Within PBE, W₂MoGeSi₅ (No. 8) (+3% [001] uniaxial strain, lateral dimensions fixed) is found to have a mean NN distance of 2.620 Å, a distance from germanium to the closest atom in its first coordination shell of 2.615 Å and a longest center-to-vertex distance in the Ge coordination polyhedron of 2.728 Å.

Within PBEsol, Ba₂TiNbS₆ (No. 164) is found to have an electronic density of states at the Fermi level N(E_F) of 0.108 states/eV per atom.

Within LDA, hexagonal CsMgCl₃ (No. 194) (-4.5% biaxial strain in (0001), no Poisson relaxation) is found to have a strain energy of 29.11 meV/atom and a direction-averaged in-plane stress σ_ip (positive for tension) of -4.847 GPa.

Within LDA, Ta₂O₅ (No. 65) (remark: doubtful: it includes the strain energy of another functional's geometry) is found to have an energy relative to the Pmmn phase of -1.29 meV/atom.

Within rigid-ion Morse (force field), Zn₂NiO₃ (No. 164) is found to have a polycrystalline shear modulus in the Voigt-Reuss-Hill approximation of 114.5 GPa, a Young's modulus E in the Hill approximation of 286.5 GPa, an elastic constant C11 of 347.8 GPa, an elastic constant C12 of 116.4 GPa, an elastic constant C13 of 110.9 GPa and an elastic constant C33 of 353.4 GPa.

W₂MoReTe₈ (No. 6) was studied in PBE+D3(BJ), where its density of states within about 0.4 eV of the Fermi energy equals 0.391 states/eV per atom.

Within PBEsol, Ti₂N₂O (No. 44) (keeping the Ge₂N₂O lattice) is found to have an average nearest-neighbor distance at the 4-coordinate Ti site of 1.854 Å.

Within PBE, Zr₂GeSiO₈ (No. 35) is found to have a formation energy per atom of -2.6 eV per atom.

TiSnS₃Se (No. 156) was studied in PBE+D3(BJ), where its formation energy per atom equals -0.9 eV per atom.

Measurements on unstrained RbAuC2N2 (C2/c) find a volume of 22.07 Å³/atom (diffraction). Within PET-OMat-S (machine-learned potential), RbAuC2N2 (R-3) (-1.6% biaxial strain in the (0001) plane) is found to have a V/N of 27 Å^3/atom.

W₃MoGeSi₇ (No. 8) ((001) plane strained biaxially by -1.2%) was studied in r²SCAN+rVV10, where its calculated bandgap energy equals 0.0 eV.

Experiment gives CdF2 (C1 (fluorite), Fm-3m) a formation enthalpy of -700.4 kJ/mol (298.15 K). CdF₂ (No. 136) was studied in r2SCAN, where its formation energy per atom equals -2.4 eV per atom.

Within LDA, In₂AlAs₂Sb (No. 156) (pressurized to 1 GPa) is found to have a V/N of 27 Å^3/atom.

Within PBE+D3, rock salt SrTe (remark: without LO-TO splitting) is found to have a highest optical phonon frequency at Γ of 117 1/cm.

In₄AlPSb₄ (No. 99) (pressurized to 2 GPa) was studied in PBEsol, where its lattice parameter a equals 3.894 Å, its cell parameter along the c axis equals 16.34 Å, its density ρ equals 6.730 g/cm^3, its mean NN distance equals 2.857 Å, its distance from aluminum to the closest atom in its first coordination shell equals 2.899 Å and its longest center-to-vertex distance in the Al coordination polyhedron equals 3.411 Å.

Sc₂AlGaO₆ (No. 8) (pressurized to 4 GPa) was studied in MACE-MPA-0 (machine-learned potential), where its V/N equals 11 Å^3/atom.